Simulation summary

[PBE] tetragonal Pb2TiTaO6 (No. 123), -1% axial strain in the [100] direction (remark: doubtful): largest spin moment on one atom = 0.463 μB
[WC] Sn3ReS8 (P-6m2), on the lattice of Mo3ReS8 (remark: doubtful): largest spin moment on one atom = 0.000 μB
[PBEsol] rhombohedral TiVO3 (No. 148): largest spin moment on one atom = 1.817 μB
[PBE] orthorhombic Li2CoCl4 (No. 65): largest spin moment on one atom = 2.548 μB [observed: ordered moment = 2.1 μB (for Co, 1.5 K, zero-field neutron powder diffraction)]
[r2SCAN] trigonal MgCuVF6 (No. 163): largest spin moment on one atom = 2.000 μB
[PBE] tetragonal MnGe3Se3Te (No. 123) (remark: not the ground state): largest spin moment on one atom = 4.293 μB
[r2SCAN] tetragonal Na2MnSiO5 (No. 129): largest spin moment on one atom = 2.740 μB
[PBE+U] monoclinic CsInV2O7 (No. 13): largest spin moment on one atom = 0.000 μB